crystal; symmetry; system; functional; result; observed
Nb3Ge2; P4/mbm; (211) surface plane; DFT-r2SCAN; energy of oxygen adsorption with the regularized-restored SCAN (r²SCAN) functional -2.475 eV; -
Cd11TiC12N24; C2/m; (101) surface plane; DFT-r2SCAN; E_surf 0.43 J/m^2; -
Pt5Rh4; I4/mmm; (301) surface plane; DFT-r2SCAN; E_vac − E_F 5.38 eV; -
GaGeO3; P-31m; -; r2SCAN, harmonic; "r2SCAN wavenumber of the lowest Γ-point optical phonon (negative when imaginary) 144 cm⁻¹; max. phonon frequency at q = 0 (r2SCAN, without NAC) 797 cm⁻¹; min. cell-doubling phonon freq. (r2SCAN, imaginary as negative) 51 cm⁻¹; r2SCAN imaginary soft-mode frequency (most negative value, 0 if none) 0 cm⁻¹; max. phonon freq. (r2SCAN) 798 cm⁻¹; average phonon frequency ⟨ω⟩ calculated with r2SCAN 395 cm⁻¹"; -
CuI2O6; P21; -; r2SCAN+U; "density ρ 5.19 g/cm^3; decomposition energy (negative if stable) -60 meV/atom"; density 5.275 g/cm³ (α, monoclinic)
Y11AuF36; P1; -; DFT-r2SCAN; formation energy from the elements -4.15 eV/atom; -
MnCoCa3O6; R-3c; -; DFT-HSE06; calculated bandgap 3.70 eV; MnCoCa3O6 (R-3c): band gap 1.73 eV (film, UV-visible absorption)
ScCa2SbO6; P21/c; neutral oxygen monovacancy; DFT-r2SCAN; net magnetic moment of the vacancy supercell relative to the pristine supercell 0.00 μ_B; -